## Co4ZnGa3 (space group P4/mmm)
HISS results
elastic constant C33: 335.0 GPa
elastic constant C44: 136.6 GPa
Poisson's ratio (Hill average): 0.257
longitudinal speed of sound in a polycrystal: 6.272 km/s
transverse speed of sound in a polycrystal: 3.588 km/s
elastic Debye temperature: 530.1 K

## BaHfAs2O8 (space group P-3m1), on the lattice of BaHfV2O8
r2SCAN results
elastic constant C33: 86.83 GPa
elastic constant C44: 37.12 GPa
Poisson's ratio (Hill average): 0.246
longitudinal speed of sound in a polycrystal: 4.850 km/s
transverse speed of sound in a polycrystal: 2.814 km/s
elastic Debye temperature: 364.9 K

## AuZnAs (space group P63mc)
PBEsol results
elastic constant C33: 69.42 GPa
elastic constant C44: 15.49 GPa
Poisson's ratio (Hill average): 0.416
longitudinal speed of sound in a polycrystal: 3.205 km/s
transverse speed of sound in a polycrystal: 1.216 km/s
elastic Debye temperature: 151.1 K

## TiPt7 (space group P-6m2, #187)
r2SCAN results
elastic constant C33: 375.6 GPa
elastic constant C44: 40.65 GPa
Poisson's ratio (Hill average): 0.384
longitudinal speed of sound in a polycrystal: 4.257 km/s
transverse speed of sound in a polycrystal: 1.849 km/s
elastic Debye temperature: 250.7 K

## SrMnAlIn2 (space group P4/mmm, #123)
PBEsol results
remark: not the ground state; doubtful
elastic constant C33: 166.1 GPa
elastic constant C44: 14.03 GPa
Poisson's ratio (Hill average): 0.312
longitudinal speed of sound in a polycrystal: 4.307 km/s
transverse speed of sound in a polycrystal: 2.250 km/s
elastic Debye temperature: 262.5 K

## Al2TeSe (space group P3m1, #156)
r2SCAN+D3(BJ) results
elastic constant C33: 29.20 GPa
elastic constant C44: 8.13 GPa
Poisson's ratio (Hill average): 0.242

## zircon (ZrSiO4)
PBEsol results
elastic constant C33: 465.4 GPa
elastic constant C44: 103.8 GPa
Poisson's ratio (Hill average): 0.301
longitudinal speed of sound in a polycrystal: 8.760 km/s
transverse speed of sound in a polycrystal: 4.678 km/s
elastic Debye temperature: 701.1 K
expt.: C33 489.3 GPa (zircon, single crystal, 298 K, nonmetamict), C44 113.6 GPa (zircon), Poisson's ratio 0.25 (zircon, 298 K), longitudinal speed of sound 8.935 km/s (zircon, single crystal, 298 K, Hill average from single-crystal elastic constants, ultrasonic pulse), transverse speed of sound 4.828 km/s (zircon, single crystal, 298 K, Hill average from single-crystal elastic constants, ultrasonic pulse), Debye temperature 718 K (single crystal, from elastic constants, mean sound speed from measured single-crystal elastic constants)

## lanthanum tantalate (space group I41/amd, #141)
HSE06 results
elastic constant C33: 249.5 GPa
elastic constant C44: 31.27 GPa
Poisson's ratio (Hill average): 0.358
longitudinal speed of sound in a polycrystal: 5.090 km/s
transverse speed of sound in a polycrystal: 2.392 km/s
elastic Debye temperature: 314.9 K

## Fr2HfH6 (space group P-3m1, #164)
HSE06 results
elastic constant C33: 14.26 GPa
elastic constant C44: 7.25 GPa
Poisson's ratio (Hill average): 0.241
longitudinal speed of sound in a polycrystal: 1.962 km/s
transverse speed of sound in a polycrystal: 1.145 km/s
elastic Debye temperature: 136.7 K

## Ca2Ir4ZnSi3 (space group P-4m2)
r2SCAN results
elastic constant C33: 232.6 GPa
elastic constant C44: 50.66 GPa
Poisson's ratio (Hill average): 0.339
longitudinal speed of sound in a polycrystal: 4.947 km/s
transverse speed of sound in a polycrystal: 2.442 km/s
elastic Debye temperature: 318.2 K

## BeAg2GeS4 (space group I-42m, #121)
PBEsol results
elastic constant C33: 123.6 GPa
elastic constant C44: 34.40 GPa
Poisson's ratio (Hill average): 0.340
longitudinal speed of sound in a polycrystal: 4.883 km/s
transverse speed of sound in a polycrystal: 2.407 km/s
elastic Debye temperature: 300.5 K

## Pd3Cu2 (space group R-3m, #166)
PBEsol results
elastic constant C33: 310.5 GPa
elastic constant C44: 55.83 GPa
Poisson's ratio (Hill average): 0.344
longitudinal speed of sound in a polycrystal: 5.012 km/s
transverse speed of sound in a polycrystal: 2.442 km/s
elastic Debye temperature: 343.9 K

## Y4AuHg (space group P4/mmm, #123), in the Y4AuZn lattice
PBEsol results
elastic constant C33: 66.86 GPa
elastic constant C44: 34.46 GPa
Poisson's ratio (Hill average): 0.352
longitudinal speed of sound in a polycrystal: 3.382 km/s
transverse speed of sound in a polycrystal: 1.615 km/s
elastic Debye temperature: 184.0 K

## YHfSb (space group P4/nmm, #129)
r2SCAN results
elastic constant C33: 167.9 GPa
elastic constant C44: 47.34 GPa
Poisson's ratio (Hill average): 0.282
longitudinal speed of sound in a polycrystal: 4.229 km/s
transverse speed of sound in a polycrystal: 2.329 km/s
elastic Debye temperature: 264.3 K

## Ta3V4 (space group I4/mmm, #139)
PBEsol results
elastic constant C33: 288.6 GPa
elastic constant C44: 39.46 GPa
Poisson's ratio (Hill average): 0.389
longitudinal speed of sound in a polycrystal: 4.735 km/s
transverse speed of sound in a polycrystal: 2.022 km/s
elastic Debye temperature: 275.8 K

## MgTi2B6 (space group P6/mmm)
PBEsol results
elastic constant C33: 417.8 GPa
elastic constant C44: 198.1 GPa
Poisson's ratio (Hill average): 0.130
longitudinal speed of sound in a polycrystal: 11.47 km/s
transverse speed of sound in a polycrystal: 7.477 km/s
elastic Debye temperature: 1189 K